{"formula": "Li4Rh2Cd3Sn", "sg": "R3m", "xc": "r2SCAN+rVV10", "magnetic moment per atom [μB/atom]": 0.0}
{"formula": "LiScPd2", "sg": "Fm-3m", "xc": "PBE", "average volume per atom [Å^3/atom]": 16}
{"formula": "calcite-type scandium borate", "xc": "an optimally tuned hybrid", "calculated band gap [eV]": 7.7}
{"formula": "defect chalcopyrite zinc gallium telluride", "xc": "HSE06", "calculated minimum vertical gap between the valence and conduction bands [eV]": 1.99, "expt.": "band gap = 1.35 eV (defect chalcopyrite, 298 K)"}
{"formula": "LaNiP", "sg": "P63/mmc, #194", "xc": "r2SCAN", "ρ [g/cm3]": 6.60, "decomposition energy (negative if stable) [meV/atom]": 11, "cohesive energy (E_coh) [eV/atom]": 5.26, "D(E_F) [per eV per atom]": 0.50}
{"formula": "EuLuCuS3", "sg": "Cmcm", "xc": "r2SCAN", "remark": "the magnetic order is undecided", "maximum local magnetic moment [Bohr magnetons]": 6.84, "spontaneous magnetization [T]": 0.66, "energy advantage of parallel spin alignment over the best alternative arrangement [meV per magnetic atom]": 0.0}
{"formula": "thallium fluoride", "sg": "I41/amd, #141", "xc": "HSE06", "calculated band gap [eV]": 4.0}
{"formula": "SrMnFe3O7", "sg": "Cc", "xc": "r2SCAN+U", "formation energy per atom [eV/atom]": -2.0}
{"formula": "Li6NbPS8", "sg": "P-42m, #111", "xc": "HSE06", "calculated minimum vertical gap between the valence and conduction bands [eV]": 3.17}
{"formula": "Ca2CrVO6", "sg": "P21/c", "xc": "r2SCAN+U", "ρ [g/cm3]": 4.36}
{"formula": "potassium metagallate", "sg": "Pna21, #33", "xc": "r2SCAN", "average volume per atom [Å^3/atom]": 15, "expt.": "KGaO2 (Pbca): volume = 15.07 Å³/atom (diffraction)"}
{"formula": "Fr5Cu4O9", "sg": "Immm, #71", "xc": "r2SCAN", "formation energy per atom [eV/atom]": -1.0}
{"formula": "NaMnInS3", "sg": "P21", "xc": "r2SCAN", "average volume per atom [Å^3/atom]": 25}
{"formula": "spinel manganese dioxide", "xc": "BEEF-vdW", "ρ [g/cm3]": 4.29, "expt.": "MnO2 (phase not stated): density = 5.02 g/cm³"}
{"formula": "calcite-type aluminum orthoborate", "sg": "R-3c, #167", "xc": "r2SCAN, harmonic", "lowest optical phonon frequency ω_opt(Γ) in r2SCAN (< 0 if imaginary) [1/cm]": 322, "highest q = 0 phonon frequency from the analytic part of the r2SCAN dynamical matrix [1/cm]": 1266, "softest cell-doubling zone-boundary phonon in r2SCAN (imaginary frequencies given as negative) [1/cm]": 201, "frequency of the leading phonon instability in r²SCAN (negative, 0 if no mode is unstable) [1/cm]": 0, "maximum phonon wavenumber at the r2SCAN level [1/cm]": 1452, "mode-averaged phonon frequency ω_avg from the r2SCAN meta-GGA [1/cm]": 616}
{"formula": "Be2Ga2Te5", "sg": "C2, #5", "xc": "r2SCAN", "average volume per atom [Å^3/atom]": 28}
{"formula": "Sr8Fe3N8", "sg": "C2/m, #12", "xc": "r2SCAN", "average volume per atom [Å^3/atom]": 19, "expt.": "volume = 18.96 Å³/atom (295 K, diffraction)"}
{"formula": "Sr4Sn3VO12", "sg": "P21/c", "xc": "r2SCAN+U", "remark": "the magnetic order is undecided", "maximum local magnetic moment [Bohr magnetons]": 0.74, "spontaneous magnetization [T]": 0.00, "energy advantage of parallel spin alignment over the best alternative arrangement [meV per magnetic atom]": 0.0}
{"formula": "KWSbO6", "sg": "Ima2, #46", "xc": "DD-r2SCANH with spin-orbit coupling", "calculated band gap [eV]": 5.8}
{"formula": "BaIn2P2", "sg": "P21/m, #11", "xc": "HSE06", "calculated band gap [eV]": 0.9}
{"formula": "Ba3La2Co3Te4", "sg": "R-3m, #166", "xc": "r2SCAN", "calculated band gap [eV]": 0.0}
{"formula": "Mg2CoMnO4", "sg": "P2, #3", "xc": "HSE06", "E_g (HSE06) [eV]": 3.52}
{"formula": "CsHgBr2Cl", "sg": "P4/mbm, #127", "xc": "HSE06", "calculated minimum vertical gap between the valence and conduction bands [eV]": 1.90}
{"formula": "KMnCrF6", "sg": "F-43m", "xc": "r2SCAN+U", "maximum local magnetic moment [Bohr magnetons]": 4.23, "spontaneous magnetization [T]": 0.72, "energy advantage of parallel spin alignment over the best alternative arrangement [meV per magnetic atom]": 9}